First-principles data

Within hybrid DFT (HSE06), tetragonal SrPbTi$_2$O$_6$ (strontium lead titanium oxide) (I4mm, tetragonal) is found to have a computed energy gap of 3.22 eV. In experiments on Pb0.5Sr0.5TiO3 (alloy), the optical gap is 3.55 eV (film).
Within DFT (r2SCAN), trigonal AlSiCN (P3m1, trigonal) is found to have a computed energy gap of 0.84 eV.
Within hybrid DFT (HSE06), low-cristobalite GaPO$_4$ is found to have a computed energy gap of 6.63 eV. In the lab, GaPO4 (P3121) shows a band gap of 7.1 eV.
Within hybrid DFT (HSE06), orthorhombic NiGeO$_2$ (Pnma, orthorhombic) is found to have a computed smallest valence-to-conduction band separation at the same k-point of 3.19 eV, a density of 4.61 g/cm³ and an E$_{compound}$ − E$_{competing}$ phases of 188 meV/atom.
Within DFT (r2SCAN), tetragonal BaCrS$_2$ (barium chromium sulfide) (P4/nmm, tetragonal) is found to have a shear modulus μ of 27 GPa and a Young's modulus E of 69 GPa.
orthorhombic In$_3$SbTe$_2$ (Immm, orthorhombic) was studied in r2SCAN+rVV10, where its formation enthalpy equals -0.32 eV atom⁻¹.
Within DFT (r2SCAN), orthorhombic Y$_2$Ir$_2$Ge (yttrium iridium germanide) (Immm, orthorhombic) is found to have a formation enthalpy of -0.92 eV atom⁻¹.
Within DFT (r2SCAN), tetragonal YB$_2$C$_2$ (P4/mbm, tetragonal) is found to have a magnetization M of 0.00 μ_B/atom.
Within r2SCAN+U, rhombohedral CrVO$_3$ (chromium vanadium oxide) (R$\bar{3}$, rhombohedral) is found to have a shear modulus μ of 109 GPa and a Young's modulus E of 281 GPa.
Within r2SCAN with spin-orbit coupling, self-consistent, hexagonal Y-Mn-Bi compound Y$_6$MnBi$_2$ (P$\bar{6}$2m, hexagonal) is found to have a K (self-consistent r2SCAN+SOC) of 0.17 MJ/m³ and a MAE per magnetic atom (r2SCAN, self-consistent) of 0.278 meV.
Within DFT (r2SCAN), NaAg3O2 (Ibam) is found to have a mean atomic volume of 15.8 A^3/atom. In the lab, it shows a volume of 16.00 Å³/atom (diffraction).
monoclinic MgInF$_5$ (magnesium indium fluoride) (C2/c, monoclinic) was studied in hybrid DFT (HSE06), where its computed smallest valence-to-conduction band separation at the same k-point equals 7.14 eV and its computed fundamental gap including spin–orbit effects equals 7.14 eV.
Within DFT (PBEsol), tetragonal CeCoSi$_3$ (cerium cobalt silicide) (I4mm, tetragonal) is found to have a formation enthalpy of -0.78 eV atom⁻¹.
Within DFT (r2SCAN), orthorhombic Zr$_2$NbC$_3$ (zirconium niobium carbide) (Immm, orthorhombic) is found to have a formation enthalpy of -0.89 eV atom⁻¹.
Within AFQMC on cohesion (with the RPA's size correction), CuBSeS (Cc) is found to have an AFQMC cohesive energy of 4.19 eV atom⁻¹ and a fraction of the cohesive energy due to electron correlation of 45 %.
Within r2SCAN+rVV10, the cubic Ca$_3$PBr$_3$ (3 1 0) surface (Pm$\bar{3}$m, cubic) is found to have a surface energy σ of 0.61 J/m2.
Within r2SCAN+rVV10, monoclinic Rh$_4$Si$_3$As (Pm, monoclinic) is found to have a density of 8.38 g/cm³, an E$_{compound}$ − E$_{competing}$ phases of 20 meV/atom, an energy of cohesion of 5.88 eV atom⁻¹ and a D(E$_F$) of 0.19 per eV per atom.
Within DFT (r2SCAN), orthorhombic Co$_3$Al$_2$Ge$_2$ (cobalt aluminum germanide) (Immm, orthorhombic) is found to have a mean atomic volume of 12.8 A^3/atom.
rhombohedral YPaC$_2$ (yttrium protactinium carbide) (R$\bar{3}$m, rhombohedral) was studied in DFT (r2SCAN), where its shear strain at maximum shear stress equals 20 % and its peak shear stress of the perfect crystal on (001) along the a axis equals 13.6 GPa.
Within DFT (r2SCAN), tetragonal Mn-Ru-Al compound MnRu$_2$Al$_3$ (P4/mmm, tetragonal) is found to have a magnetization M of 0.00 μ_B/atom.
Within DFT (r2SCAN), tetragonal Li$_2$Co$_5$GeB$_2$ (P4/mbm, tetragonal) is found to have a density of 6.58 g/cm³, an E$_{compound}$ − E$_{competing}$ phases of 144 meV/atom, an energy of cohesion of 4.39 eV atom⁻¹ and a D(E$_F$) of 0.34 per eV per atom.
Within DFT (r2SCAN), tetragonal Tl$_2$VF$_6$ (thallium vanadium fluoride) (I4/mmm, tetragonal) is found to have a formation enthalpy of -2.70 eV atom⁻¹.
Within diffusion Monte Carlo on cohesion (with LDA's fixed nodes), Y2O2(O2) (C2/m) is found to have an atomisation energy per atom calculated with diffusion QMC of 6.47 eV atom⁻¹.
orthorhombic Ti$_3$ZnN (titanium zinc nitride) (Cmcm, orthorhombic) was studied in PBEsol+DMFT at 600 K with a fixed double counting, paramagnetic, where its DMFT bandgap E$_g$ in the PM phase equals 0.0 eV, its mass renormalisation factor within DMFT equals 1.18, its linear specific-heat coefficient γ (DMFT, per f.u.) equals 10.9 mJ/(mol K²), its maximum root-mean-square z component of the instantaneous local moment in DMFT equals 1.62 μ_B and its largest persistent on-site moment along one axis in the paramagnetic DMFT solution equals 0.10 μ_B.